Relaxed structures from a DFT study of Ag on Nb's site in LiNbO3 (R3c)

They can include metastable forms and reference structures, such as a clean host or a free molecule. Learned potentials proposed many of the starting structures, and made any amorphous part.

A periodic cell (AgLi16Nb15O48, charge -4), relaxed in r2SCAN:
80
Lattice="-5.1376 -8.8986 0 -10.2753 0 0 -5.1376 -2.9662 -9.2559" pbc="T T T"
Li -5.143 -2.972 -8.996
Nb -17.967 -10.36 -8.564
Nb -12.874 -10.371 -8.563
Nb -15.406 -5.965 -8.563
Nb -10.274 -5.93 -8.531
O -9.354 -10.413 -7.811
O -14.627 -4.488 -7.817
O -6.848 -2.884 -7.815
O -14.555 -10.541 -7.676
O -17.263 -8.82 -7.677
O -12.165 -8.809 -7.677
O -14.427 -7.337 -7.667
O -9.317 -7.317 -7.658
O -11.958 -6.076 -7.661
O -6.843 -6.13 -7.679
O -9.557 -4.405 -7.66
O -11.82 -2.855 -7.677
Li -15.415 -8.905 -6.953
Li -10.325 -9.036 -6.896
Li -7.565 -4.425 -6.904
Li -12.936 -4.344 -6.904
Nb -12.823 -7.396 -6.228
Nb -7.735 -7.405 -6.231
Nb -10.275 -2.995 -6.228
Ag -5.133 -2.975 -6.166
O -8.675 -8.802 -5.354
O -13.564 -5.885 -5.354
O -8.593 -3.11 -5.353
O -16.079 -10.328 -5.339
O -11.114 -10.028 -5.312
O -13.841 -8.763 -5.337
O -16.324 -7.607 -5.332
O -11.182 -7.475 -5.333
O -8.489 -5.943 -5.341
O -6.316 -4.615 -5.316
O -11.154 -4.385 -5.339
O -13.387 -3.161 -5.318
Li -17.975 -10.378 -4.633
Li -12.85 -10.378 -4.637
Li -5.141 -5.934 -4.629
Li -10.273 -5.937 -4.524
Nb -10.335 -8.994 -3.968
Nb -7.598 -4.447 -3.969
Nb -12.895 -4.35 -3.965
Nb -15.412 -8.895 -3.924
O -9.591 -7.349 -3.08
O -11.839 -5.809 -3.078
O -9.385 -4.638 -3.081
O -4.294 -4.613 -3.052
O -6.814 -9.074 -3.04
O -14.722 -7.362 -3.038
O -6.986 -2.872 -3.046
O -9.292 -1.364 -3.033
O -4.138 -1.415 -3.049
O -11.965 -9.03 -2.939
O -6.743 -5.841 -2.941
O -12.117 -2.919 -2.94
Li -7.791 -7.405 -2.292
Li -12.797 -7.345 -2.289
Li -10.241 -3.047 -2.291
Li -5.137 -2.969 -2.31
Nb -10.276 -5.935 -1.744
Nb -5.148 -5.935 -1.602
Nb -7.708 -1.476 -1.604
Nb -2.564 -1.484 -1.6
O -8.449 -8.834 -0.786
O -11.282 -7.281 -0.775
O -13.706 -6.07 -0.783
O -8.602 -6.13 -0.774
O -10.933 -4.385 -0.775
O -8.678 -2.892 -0.78
O -13.545 -8.864 -0.706
O -6.102 -7.302 -0.716
O -5.823 -4.387 -0.706
O -3.565 -2.849 -0.705
O -6.03 -1.663 -0.7
O -11.183 -1.634 -0.708
Li -10.306 -8.842 -0.014
Li -12.78 -4.457 -0.017
Li -7.739 -4.499 -0.017

A periodic cell (AgLi16Nb15O48, charge -2), relaxed in r2SCAN with forces of up to 0.42 eV/Å left:
80
Lattice="-5.1376 -8.8986 0 -10.2753 0 0 -5.1376 -2.9662 -9.2559" pbc="T T T"
Li -10.209 -11.809 -9.16
Li -12.864 -7.418 -9.25
Nb -17.938 -10.319 -8.6
Nb -12.849 -10.37 -8.538
Nb -15.423 -5.92 -8.531
Nb -10.278 -5.927 -8.531
O -9.346 -10.342 -7.909
O -14.532 -10.546 -7.667
O -17.253 -8.785 -7.694
O -12.175 -8.825 -7.671
O -14.432 -7.292 -7.659
O -9.3 -7.303 -7.667
O -11.958 -6.093 -7.651
O -6.829 -6.094 -7.672
O -9.578 -4.395 -7.657
O -11.842 -2.828 -7.686
O -14.707 -4.392 -7.647
O -6.747 -2.829 -7.616
Li -10.294 -8.985 -6.919
Li -15.422 -8.887 -6.933
Li -12.871 -4.35 -6.896
Li -7.65 -4.435 -6.857
Ag -5.125 -2.954 -6.341
Nb -12.854 -7.401 -6.22
Nb -7.737 -7.412 -6.222
Nb -10.297 -2.969 -6.24
O -16.113 -10.319 -5.35
O -10.967 -10.256 -5.359
O -13.845 -8.786 -5.352
O -8.677 -8.812 -5.353
O -11.301 -4.322 -5.372
O -16.329 -7.607 -5.336
O -11.191 -7.582 -5.343
O -8.523 -5.954 -5.34
O -13.57 -5.895 -5.334
O -6.33 -4.615 -5.295
O -13.681 -3.132 -5.334
O -8.643 -3.142 -5.333
Li -7.672 -1.522 -4.671
Li -2.588 -1.499 -4.658
Li -5.168 -5.959 -4.623
Li -10.326 -5.916 -4.566
Nb -7.602 -4.482 -3.973
Nb -10.289 -8.973 -3.948
Nb -15.422 -8.907 -3.92
Nb -12.927 -4.39 -3.947
O -11.891 -5.777 -3.079
O -9.429 -4.678 -3.074
O -11.976 -9.09 -3.049
O -6.823 -9.077 -3.025
O -14.745 -7.363 -3.045
O -9.615 -7.4 -3.048
O -4.31 -4.614 -3.049
O -12.157 -2.903 -3.01
O -7.028 -2.912 -3.024
O -9.312 -1.376 -3.027
O -4.152 -1.382 -3.001
O -6.767 -5.858 -2.921
Li -12.815 -7.377 -2.316
Li -7.753 -7.43 -2.294
Li -10.257 -3.02 -2.327
Li -5.162 -2.967 -2.29
Nb -10.26 -5.885 -1.692
Nb -5.154 -5.941 -1.591
Nb -7.708 -1.481 -1.617
Nb -2.555 -1.487 -1.591
O -13.521 -8.844 -0.751
O -11.276 -7.283 -0.815
O -13.694 -6.051 -0.833
O -8.392 -8.849 -0.704
O -6.121 -7.312 -0.698
O -8.62 -6.122 -0.715
O -10.947 -4.366 -0.727
O -5.825 -4.391 -0.701
O -8.701 -2.836 -0.705
O -3.555 -2.846 -0.709
O -6.031 -1.665 -0.718
O -11.164 -1.628 -0.696
Li -10.303 -8.858 -0.015
Li -12.823 -4.446 -0.005

A periodic cell (AgLi16Nb15O48, charge -2, atomic moments summing to 1.9 μB), relaxed in r2SCAN with forces of up to 0.18 eV/Å left:
80
Lattice="-5.1376 -8.8986 0 -10.2753 0 0 -5.1376 -2.9662 -9.2559" pbc="T T T"
Li -5.163 -2.945 -9.143
Nb -17.96 -10.37 -8.566
Nb -12.868 -10.366 -8.567
Nb -15.401 -5.957 -8.566
Nb -10.272 -5.931 -8.546
O -9.375 -10.461 -7.75
O -6.792 -2.874 -7.753
O -14.549 -10.551 -7.688
O -17.271 -8.829 -7.681
O -12.161 -8.835 -7.686
O -14.42 -7.333 -7.685
O -9.299 -7.306 -7.666
O -11.951 -6.098 -7.67
O -6.815 -6.123 -7.691
O -14.652 -4.456 -7.729
O -9.574 -4.399 -7.667
O -11.849 -2.845 -7.676
Li -10.313 -8.964 -6.893
Li -15.415 -8.906 -6.943
Li -12.884 -4.385 -6.885
Li -7.613 -4.441 -6.908
Ag -5.132 -2.963 -6.35
Nb -12.838 -7.403 -6.239
Nb -7.716 -7.412 -6.239
Nb -10.267 -2.979 -6.235
O -16.096 -10.324 -5.362
O -13.836 -8.779 -5.36
O -16.307 -7.589 -5.351
O -11.177 -7.557 -5.358
O -13.551 -5.893 -5.353
O -8.422 -5.901 -5.361
O -11.228 -4.35 -5.364
O -11.027 -10.191 -5.345
O -8.669 -8.786 -5.35
O -6.214 -4.451 -5.35
O -13.587 -3.151 -5.337
O -8.606 -3.111 -5.342
Li -17.985 -10.382 -4.663
Li -12.824 -10.378 -4.652
Li -5.144 -5.907 -4.653
Li -10.283 -5.93 -4.572
Nb -10.305 -8.989 -3.966
Nb -12.9 -4.371 -3.966
Nb -7.615 -4.434 -3.967
Nb -15.409 -8.895 -3.934
O -9.606 -7.375 -3.081
O -11.854 -5.8 -3.087
O -9.369 -4.642 -3.085
O -11.969 -9.058 -3.009
O -6.812 -9.078 -3.05
O -14.72 -7.365 -3.04
O -6.726 -5.833 -3.007
O -4.265 -4.622 -3.04
O -12.122 -2.914 -3
O -7 -2.901 -3.03
O -9.292 -1.365 -3.044
O -4.149 -1.394 -3.034
Li -12.813 -7.372 -2.321
Li -7.763 -7.41 -2.304
Li -10.242 -3.011 -2.329
Li -5.137 -2.974 -2.291
Nb -10.281 -5.931 -1.719
Nb -5.145 -5.941 -1.61
Nb -7.71 -1.466 -1.611
Nb -2.55 -1.488 -1.61
O -8.41 -8.848 -0.754
O -11.286 -7.287 -0.773
O -13.73 -6.087 -0.75
O -8.606 -6.134 -0.773
O -10.939 -4.395 -0.765
O -8.689 -2.864 -0.758
O -13.547 -8.851 -0.719
O -6.118 -7.307 -0.732
O -5.825 -4.392 -0.725
O -3.557 -2.849 -0.723
O -6.035 -1.655 -0.714
O -11.168 -1.645 -0.717
Li -10.287 -8.865 -0.019
Li -12.808 -4.452 -0.004
Li -7.725 -4.477 -0.027

A periodic cell (AgLi16Nb15O48), relaxed in r2SCAN with forces of up to 0.19 eV/Å left:
80
Lattice="-5.1376 -8.8986 0 -10.2753 0 0 -5.1376 -2.9662 -9.2559" pbc="T T T"
Li -7.709 -7.413 -9.252
Li -10.286 -11.842 -9.24
Nb -17.956 -10.37 -8.563
Nb -12.861 -10.355 -8.565
Nb -15.415 -5.938 -8.562
Nb -10.275 -5.924 -8.545
O -14.539 -10.557 -7.688
O -9.416 -10.519 -7.689
O -12.163 -8.853 -7.671
O -17.29 -8.829 -7.676
O -14.415 -7.298 -7.684
O -9.288 -7.286 -7.659
O -11.952 -6.107 -7.663
O -6.807 -6.107 -7.69
O -9.596 -4.385 -7.66
O -6.74 -2.878 -7.674
O -11.874 -2.833 -7.668
O -14.699 -4.395 -7.646
Li -15.41 -8.891 -6.927
Li -10.289 -8.92 -6.897
Li -12.858 -4.412 -6.888
Li -7.667 -4.449 -6.9
Ag -5.142 -2.956 -6.388
Nb -12.85 -7.403 -6.233
Nb -7.704 -7.409 -6.235
Nb -10.272 -2.952 -6.232
O -16.105 -10.311 -5.363
O -10.991 -10.29 -5.38
O -13.845 -8.775 -5.367
O -16.302 -7.582 -5.357
O -11.176 -7.604 -5.36
O -8.37 -5.856 -5.372
O -6.142 -4.359 -5.38
O -11.284 -4.311 -5.37
O -13.716 -3.12 -5.367
O -8.678 -8.763 -5.341
O -13.542 -5.887 -5.341
O -8.617 -3.117 -5.334
Li -7.725 -10.375 -4.656
Li -12.83 -10.38 -4.65
Li -10.275 -5.92 -4.619
Li -5.134 -5.903 -4.649
Nb -10.278 -8.956 -3.951
Nb -12.899 -4.402 -3.955
Nb -15.413 -8.889 -3.923
Nb -7.654 -4.406 -3.949
O -11.966 -9.076 -3.054
O -11.868 -5.776 -3.057
O -6.714 -5.807 -3.053
O -9.359 -4.637 -3.059
O -6.815 -9.071 -3.041
O -14.73 -7.353 -3.035
O -9.616 -7.378 -3.05
O -4.255 -4.618 -3.022
O -12.155 -2.896 -3.049
O -7.009 -2.896 -3.023
O -9.287 -1.355 -3.041
O -4.15 -1.37 -3.024
Li -12.84 -7.391 -2.333
Li -7.725 -7.412 -2.333
Li -10.26 -2.966 -2.33
Li -5.136 -2.958 -2.293
Nb -10.283 -5.921 -1.667
Nb -5.161 -5.925 -1.608
Nb -2.552 -1.49 -1.609
Nb -7.706 -1.45 -1.608
O -8.383 -8.858 -0.71
O -13.543 -8.824 -0.728
O -11.293 -7.278 -0.746
O -6.153 -7.294 -0.739
O -13.773 -6.101 -0.697
O -8.621 -6.123 -0.729
O -10.945 -4.386 -0.735
O -5.839 -4.385 -0.724
O -8.696 -2.823 -0.717
O -3.559 -2.845 -0.725
O -11.157 -1.651 -0.727
O -6.037 -1.642 -0.716
Li -10.268 -8.883 -0.005
Li -7.722 -4.427 -0.003

A periodic cell (AgLi16Nb15O48, charge +2), relaxed in r2SCAN with forces of up to 0.22 eV/Å left:
80
Lattice="-5.1376 -8.8986 0 -10.2753 0 0 -5.1376 -2.9662 -9.2559" pbc="T T T"
Li -7.74 -7.438 -9.243
Nb -17.996 -10.383 -8.572
Nb -15.433 -5.985 -8.593
Nb -10.254 -5.922 -8.576
Nb -12.855 -10.356 -8.542
O -14.622 -4.393 -7.838
O -14.54 -10.558 -7.672
O -9.465 -10.573 -7.714
O -17.322 -8.856 -7.669
O -14.406 -7.306 -7.672
O -9.258 -7.285 -7.687
O -11.933 -6.198 -7.682
O -6.797 -6.133 -7.679
O -6.78 -3.002 -7.737
O -11.906 -2.842 -7.67
O -9.65 -4.394 -7.641
O -12.117 -8.945 -7.546
Li -10.21 -8.844 -7.065
Li -12.761 -4.536 -7.086
Li -15.425 -8.894 -6.924
Li -7.75 -4.511 -6.922
Ag -5.209 -3.11 -6.557
Nb -12.862 -7.393 -6.229
Nb -7.711 -7.416 -6.246
Nb -10.307 -2.914 -6.244
O -6.218 -4.486 -5.508
O -16.109 -10.283 -5.364
O -13.85 -8.754 -5.352
O -8.754 -8.786 -5.365
O -8.428 -5.889 -5.382
O -13.533 -5.803 -5.39
O -11.438 -4.229 -5.382
O -16.33 -7.588 -5.346
O -11.181 -7.646 -5.323
O -8.658 -3.132 -5.342
O -3.842 -2.755 -5.123
O -5.071 -2.161 -4.776
Li -5.143 -5.899 -4.667
Li -10.286 -5.829 -4.682
Li -7.614 -10.237 -4.552
Li -7.917 -1.476 -4.502
Nb -7.69 -4.447 -3.969
Nb -15.414 -8.848 -3.908
Nb -10.186 -8.773 -3.877
Nb -12.833 -4.524 -3.864
O -11.905 -9.168 -3.163
O -6.719 -5.809 -3.066
O -9.397 -4.664 -3.068
O -4.271 -4.622 -3.059
O -12.224 -2.897 -3.082
O -7.054 -2.92 -3.07
O -9.284 -1.34 -3.055
O -6.808 -9.069 -3.028
O -14.71 -7.332 -3.036
O -9.517 -7.319 -2.961
O -11.855 -5.848 -3.012
O -4.122 -1.234 -2.896
Li -10.281 -2.938 -2.388
Li -5.149 -2.941 -2.386
Li -12.836 -7.467 -2.305
Li -7.623 -7.41 -2.288
Nb -10.235 -5.894 -1.569
Nb -5.156 -5.909 -1.614
Nb -7.696 -1.494 -1.627
Nb -2.559 -1.486 -1.572
O -13.487 -8.811 -0.803
O -11.128 -1.687 -0.769
O -8.363 -8.845 -0.665
O -11.259 -7.269 -0.73
O -6.162 -7.273 -0.733
O -13.769 -6.108 -0.7
O -10.988 -4.374 -0.742
O -5.834 -4.38 -0.743
O -8.68 -2.856 -0.742
O -3.544 -2.861 -0.707
O -6.033 -1.659 -0.727
O -8.589 -6.072 -0.642
Li -15.394 -8.909 -0.125
Li -10.274 -8.891 -0.008
Li -7.674 -4.387 -0.006

A periodic cell (AgLi16Nb15O48, charge +2, atomic moments summing to 1.7 μB), relaxed in r2SCAN with forces of up to 0.21 eV/Å left:
80
Lattice="-5.1376 -8.8986 0 -10.2753 0 0 -5.1376 -2.9662 -9.2559" pbc="T T T"
Li -10.245 -3.007 -9.251
Li -7.721 -7.416 -9.242
Nb -17.95 -10.372 -8.563
Nb -12.858 -10.342 -8.564
Nb -10.266 -5.945 -8.565
Nb -15.399 -5.926 -8.548
O -14.53 -10.583 -7.671
O -9.49 -10.494 -7.719
O -17.298 -8.837 -7.664
O -14.411 -7.291 -7.666
O -9.254 -7.269 -7.657
O -11.941 -6.17 -7.688
O -14.657 -4.365 -7.661
O -9.654 -4.382 -7.66
O -6.727 -2.933 -7.676
O -12.16 -8.873 -7.649
O -6.779 -6.066 -7.642
O -11.939 -2.833 -7.598
Li -12.789 -4.53 -6.987
Li -7.789 -4.467 -6.967
Li -15.402 -8.894 -6.916
Li -10.283 -8.841 -6.921
Ag -5.149 -2.898 -6.456
Nb -12.853 -7.405 -6.225
Nb -7.675 -7.407 -6.234
Nb -10.271 -2.946 -6.228
O -16.081 -10.312 -5.357
O -11.026 -10.269 -5.419
O -13.836 -8.774 -5.355
O -13.511 -5.833 -5.369
O -8.313 -5.809 -5.372
O -11.355 -4.292 -5.361
O -8.688 -8.735 -5.349
O -16.291 -7.598 -5.344
O -11.177 -7.601 -5.345
O -5.994 -4.317 -5.29
O -8.605 -3.176 -5.341
O -13.793 -2.934 -5.281
Li -7.647 -10.258 -4.597
Li -15.354 -5.981 -4.619
Li -10.254 -5.937 -4.645
Li -7.713 -1.506 -4.647
Nb -10.269 -8.938 -3.951
Nb -15.387 -8.898 -3.907
Nb -12.805 -4.522 -3.879
Nb -7.789 -4.447 -3.866
O -11.947 -9.111 -3.057
O -6.732 -5.805 -3.057
O -4.272 -4.616 -3.104
O -4.118 -1.407 -3.087
O -6.795 -9.096 -3.034
O -14.721 -7.351 -3.031
O -9.611 -7.39 -3.015
O -11.866 -5.868 -2.988
O -9.451 -4.646 -3.011
O -12.158 -2.946 -3.046
O -7.022 -2.937 -3.041
O -9.268 -1.376 -3.045
Li -12.863 -7.47 -2.303
Li -7.701 -7.446 -2.343
Li -5.136 -2.967 -2.326
Li -10.276 -2.948 -2.295
Nb -10.283 -5.968 -1.573
Nb -5.165 -5.932 -1.617
Nb -7.696 -1.468 -1.609
Nb -2.559 -1.506 -1.611
O -8.366 -8.872 -0.697
O -13.521 -8.831 -0.729
O -11.279 -7.333 -0.678
O -6.158 -7.291 -0.74
O -13.775 -6.117 -0.688
O -8.599 -6.117 -0.698
O -10.951 -4.429 -0.691
O -5.829 -4.392 -0.744
O -3.565 -2.86 -0.735
O -8.704 -2.829 -0.716
O -11.166 -1.689 -0.729
O -6.029 -1.662 -0.727
Li -15.412 -8.894 -0.067
Li -7.702 -4.412 0

A periodic cell (AgLi16Nb15O48, charge +4, atomic moments summing to 1.7 μB), relaxed in r2SCAN with forces of up to 0.26 eV/Å left:
80
Lattice="-5.1376 -8.8986 0 -10.2753 0 0 -5.1376 -2.9662 -9.2559" pbc="T T T"
Li -12.775 -7.464 -9.203
Nb -17.659 -10.348 -8.777
Nb -15.329 -5.982 -8.646
Nb -10.274 -5.868 -8.594
Nb -12.867 -10.411 -8.532
O -14.545 -10.608 -7.665
O -17.333 -8.856 -7.656
O -12.245 -8.87 -7.652
O -9.185 -7.193 -7.709
O -6.773 -6.009 -7.678
O -14.622 -4.448 -7.741
O -9.632 -4.345 -7.678
O -6.629 -2.883 -7.696
O -14.441 -7.317 -7.638
O -11.88 -6.23 -7.635
O -11.999 -2.83 -7.581
Li -10.554 -8.3 -7.201
Li -12.769 -4.554 -6.984
Li -15.417 -8.953 -6.889
Li -7.721 -4.328 -6.938
Ag -5.058 -3.094 -6.502
O -9.437 -9.596 -6.413
Nb -7.558 -7.224 -6.413
Nb -12.921 -7.446 -6.197
Nb -10.329 -2.974 -6.222
O -10.55 -10.19 -5.708
O -8.664 -8.907 -5.413
O -11.171 -7.688 -5.351
O -16.312 -7.624 -5.364
O -6.296 -4.624 -5.407
O -11.362 -4.344 -5.36
O -16.091 -10.327 -5.334
O -13.851 -8.819 -5.314
O -8.405 -5.953 -5.296
O -13.539 -5.889 -5.331
O -8.658 -3.197 -5.332
O -13.762 -3.128 -5.308
Li -10.285 -5.939 -4.761
Li -15.389 -5.968 -4.578
Li -12.77 -1.54 -4.56
Li -7.966 -1.549 -4.524
Nb -15.467 -8.888 -3.912
Nb -12.824 -4.564 -3.862
Nb -7.65 -4.438 -3.918
Nb -10.314 -8.826 -3.817
O -6.867 -9.097 -3.064
O -12.198 -2.942 -3.085
O -7.002 -2.87 -3.118
O -4.194 -1.373 -3.088
O -11.99 -9.073 -3.022
O -14.779 -7.352 -3.039
O -9.531 -7.364 -3.015
O -11.843 -5.905 -2.966
O -4.254 -4.657 -3.043
O -9.427 -4.609 -3.035
O -9.286 -1.337 -3.006
O -6.766 -5.804 -2.944
Li -10.321 -2.892 -2.454
Li -12.939 -7.427 -2.445
Li -7.672 -7.452 -2.269
Li -5.126 -2.983 -2.342
Nb -10.141 -5.797 -1.681
Nb -5.183 -5.955 -1.582
Nb -7.739 -1.462 -1.591
Nb -2.582 -1.519 -1.641
O -3.599 -2.861 -0.778
O -11.166 -1.756 -0.797
O -8.339 -8.877 -0.71
O -11.111 -7.383 -0.722
O -6.124 -7.322 -0.682
O -8.577 -6.135 -0.7
O -11.009 -4.475 -0.658
O -5.808 -4.418 -0.691
O -8.671 -2.917 -0.738
O -6.055 -1.649 -0.733
O -13.551 -8.869 -0.631
O -13.768 -6.22 -0.642
Li -10.36 -0.098 -0.195
Li -2.674 -4.468 -0.089
Li -5.001 -0.084 0

A periodic cell (AgLi16Nb15O48, charge -3, atomic moments summing to 1 μB), relaxed in r2SCAN with forces of up to 0.39 eV/Å left:
80
Lattice="-5.1376 -8.8986 0 -10.2753 0 0 -5.1376 -2.9662 -9.2559" pbc="T T T"
Li -5.105 -2.928 -9.104
Nb -17.955 -10.337 -8.581
Nb -12.866 -10.373 -8.546
Nb -15.416 -5.939 -8.541
Nb -10.281 -5.929 -8.529
O -9.357 -10.365 -7.87
O -14.555 -10.541 -7.673
O -17.262 -8.8 -7.684
O -12.177 -8.819 -7.673
O -14.433 -7.318 -7.662
O -9.31 -7.309 -7.662
O -11.962 -6.087 -7.655
O -6.837 -6.11 -7.675
O -14.661 -4.448 -7.729
O -9.574 -4.399 -7.658
O -6.811 -2.858 -7.714
O -11.842 -2.839 -7.678
Li -10.313 -8.999 -6.903
Li -15.424 -8.893 -6.937
Li -12.888 -4.353 -6.888
Li -7.625 -4.433 -6.88
Ag -5.131 -2.964 -6.291
Nb -12.845 -7.399 -6.222
Nb -7.739 -7.408 -6.223
Nb -10.289 -2.978 -6.234
O -11.242 -4.348 -5.363
O -16.103 -10.323 -5.343
O -11.027 -10.15 -5.328
O -13.846 -8.777 -5.342
O -8.674 -8.804 -5.348
O -16.328 -7.606 -5.334
O -11.192 -7.535 -5.34
O -13.571 -5.892 -5.34
O -8.509 -5.944 -5.344
O -6.323 -4.604 -5.303
O -13.559 -3.146 -5.31
O -8.622 -3.123 -5.343
Li -7.681 -1.495 -4.651
Li -5.159 -5.948 -4.63
Li -12.852 -1.493 -4.644
Li -10.309 -5.921 -4.547
Nb -10.32 -8.991 -3.958
Nb -7.601 -4.465 -3.974
Nb -12.923 -4.36 -3.959
Nb -15.421 -8.902 -3.919
O -9.613 -7.375 -3.068
O -11.869 -5.786 -3.085
O -9.409 -4.653 -3.083
O -11.98 -9.059 -2.996
O -6.823 -9.073 -3.03
O -14.738 -7.362 -3.04
O -4.304 -4.613 -3.045
O -12.138 -2.909 -2.973
O -7.014 -2.893 -3.033
O -9.311 -1.372 -3.025
O -4.152 -1.393 -3.016
O -6.761 -5.848 -2.932
Li -12.809 -7.357 -2.303
Li -7.775 -7.42 -2.298
Li -10.253 -3.027 -2.313
Li -5.158 -2.965 -2.294
Nb -10.274 -5.908 -1.725
Nb -5.156 -5.94 -1.593
Nb -7.715 -1.479 -1.606
Nb -2.561 -1.485 -1.591
O -11.291 -7.281 -0.797
O -13.705 -6.057 -0.811
O -10.942 -4.377 -0.751
O -13.541 -8.854 -0.726
O -8.424 -8.843 -0.742
O -6.117 -7.309 -0.707
O -8.62 -6.13 -0.748
O -5.83 -4.389 -0.703
O -8.693 -2.867 -0.742
O -3.563 -2.848 -0.705
O -6.035 -1.663 -0.71
O -11.176 -1.63 -0.699
Li -10.31 -8.85 -0.018
Li -7.738 -4.479 0
Li -12.805 -4.447 -0.006

A periodic cell (AgLi16Nb15O48, charge -1, atomic moments summing to 0.9 μB), relaxed in r2SCAN with forces of up to 0.15 eV/Å left:
80
Lattice="-5.1376 -8.8986 0 -10.2753 0 0 -5.1376 -2.9662 -9.2559" pbc="T T T"
Li -10.26 -11.826 -9.203
Nb -12.853 -10.356 -8.557
Nb -17.947 -10.344 -8.579
Nb -15.415 -5.925 -8.551
Nb -10.274 -5.924 -8.541
O -9.378 -10.426 -7.795
O -14.532 -10.551 -7.679
O -17.263 -8.804 -7.689
O -12.165 -8.836 -7.672
O -14.42 -7.292 -7.676
O -9.292 -7.295 -7.667
O -11.952 -6.097 -7.661
O -6.814 -6.098 -7.684
O -9.583 -4.389 -7.659
O -11.857 -2.826 -7.681
O -6.741 -2.844 -7.655
O -14.705 -4.396 -7.645
Li -15.41 -8.888 -6.931
Li -10.295 -8.941 -6.905
Li -12.866 -4.382 -6.894
Li -7.657 -4.444 -6.882
Ag -5.133 -2.952 -6.367
Nb -12.848 -7.398 -6.229
Nb -7.716 -7.411 -6.233
Nb -10.279 -2.958 -6.237
O -16.107 -10.312 -5.36
O -10.978 -10.275 -5.37
O -13.842 -8.777 -5.362
O -8.674 -8.787 -5.353
O -11.178 -7.589 -5.358
O -8.436 -5.901 -5.358
O -11.288 -4.314 -5.374
O -16.312 -7.584 -5.348
O -13.552 -5.889 -5.34
O -6.233 -4.472 -5.348
O -13.699 -3.124 -5.346
O -8.63 -3.124 -5.329
Li -7.721 -10.384 -4.659
Li -7.685 -1.494 -4.662
Li -10.295 -5.916 -4.594
Li -5.155 -5.918 -4.638
Nb -10.28 -8.966 -3.957
Nb -12.91 -4.388 -3.957
Nb -7.625 -4.438 -3.962
Nb -15.414 -8.894 -3.924
O -11.97 -9.082 -3.057
O -9.616 -7.391 -3.058
O -11.877 -5.774 -3.069
O -9.389 -4.659 -3.074
O -6.816 -9.07 -3.037
O -14.731 -7.358 -3.039
O -6.74 -5.833 -2.997
O -4.278 -4.613 -3.039
O -12.148 -2.9 -3.028
O -7.017 -2.911 -3.023
O -9.297 -1.364 -3.037
O -4.147 -1.373 -3.016
Li -12.825 -7.384 -2.336
Li -7.737 -7.415 -2.312
Li -10.252 -2.994 -2.329
Li -5.141 -2.961 -2.292
Nb -10.271 -5.899 -1.686
Nb -5.149 -5.927 -1.605
Nb -7.703 -1.456 -1.614
Nb -2.55 -1.485 -1.603
O -11.278 -7.277 -0.785
O -13.727 -6.072 -0.762
O -8.386 -8.85 -0.713
O -13.53 -8.828 -0.741
O -6.127 -7.298 -0.721
O -8.616 -6.122 -0.732
O -10.94 -4.376 -0.735
O -5.831 -4.386 -0.717
O -8.695 -2.823 -0.715
O -3.554 -2.842 -0.72
O -11.157 -1.632 -0.713
O -6.032 -1.648 -0.72
Li -10.277 -8.866 -0.009
Li -12.827 -4.442 0
Li -7.724 -4.437 -0.006

A periodic cell (AgLi16Nb15O48, charge +1, atomic moments summing to 0.8 μB), relaxed in r2SCAN with forces of up to 0.79 eV/Å left:
80
Lattice="-5.1376 -8.8986 0 -10.2753 0 0 -5.1376 -2.9662 -9.2559" pbc="T T T"
Li -7.71 -7.417 -9.254
Nb -17.968 -10.358 -8.562
Nb -12.863 -10.332 -8.563
Nb -15.422 -5.934 -8.553
Nb -10.264 -5.934 -8.55
O -14.536 -10.571 -7.677
O -9.446 -10.526 -7.701
O -12.173 -8.854 -7.657
O -17.301 -8.833 -7.669
O -14.42 -7.29 -7.67
O -9.283 -7.287 -7.66
O -11.952 -6.146 -7.683
O -6.813 -6.111 -7.689
O -14.696 -4.381 -7.653
O -9.624 -4.383 -7.653
O -6.743 -2.912 -7.671
O -11.927 -2.834 -7.615
Li -12.829 -4.5 -6.977
Li -15.416 -8.885 -6.921
Li -10.298 -8.904 -6.902
Li -7.712 -4.477 -6.904
Ag -5.206 -2.927 -6.428
Nb -12.859 -7.389 -6.225
Nb -7.704 -7.405 -6.226
Nb -10.283 -2.941 -6.234
O -16.095 -10.302 -5.362
O -11.036 -10.252 -5.425
O -13.846 -8.761 -5.36
O -8.372 -5.851 -5.373
O -13.533 -5.823 -5.371
O -11.356 -4.294 -5.366
O -6.16 -4.343 -5.385
O -8.696 -8.758 -5.346
O -16.304 -7.581 -5.349
O -11.188 -7.591 -5.347
O -8.641 -3.134 -5.328
O -13.837 -2.986 -5.273
Li -5.134 -5.893 -4.669
Li -12.85 -10.381 -4.646
Li -7.666 -10.285 -4.613
Li -10.251 -5.935 -4.625
Nb -15.397 -8.879 -3.912
Nb -10.283 -8.94 -3.947
Nb -12.804 -4.522 -3.871
Nb -7.675 -4.408 -3.934
O -11.959 -9.095 -3.053
O -6.71 -5.802 -3.05
O -4.246 -4.607 -3.071
O -12.162 -2.93 -3.058
O -4.137 -1.407 -3.075
O -6.808 -9.089 -3.041
O -9.609 -7.391 -3.033
O -14.719 -7.338 -3.042
O -11.861 -5.864 -3.006
O -9.381 -4.664 -3.049
O -7.017 -2.898 -3.028
O -9.288 -1.353 -3.033
Li -7.703 -7.428 -2.352
Li -12.852 -7.454 -2.298
Li -10.252 -2.975 -2.327
Li -5.142 -2.965 -2.306
Nb -10.262 -5.94 -1.621
Nb -5.163 -5.93 -1.613
Nb -7.705 -1.464 -1.599
Nb -2.561 -1.492 -1.608
O -8.374 -8.861 -0.706
O -13.529 -8.826 -0.73
O -11.274 -7.296 -0.7
O -6.145 -7.293 -0.726
O -13.764 -6.106 -0.71
O -8.585 -6.118 -0.711
O -10.943 -4.408 -0.73
O -5.826 -4.386 -0.74
O -3.566 -2.851 -0.734
O -8.708 -2.828 -0.715
O -11.168 -1.676 -0.733
O -6.035 -1.652 -0.715
Li -15.409 -8.893 -0.026
Li -7.705 -4.412 -0.003
Li -5.122 -0.014 0
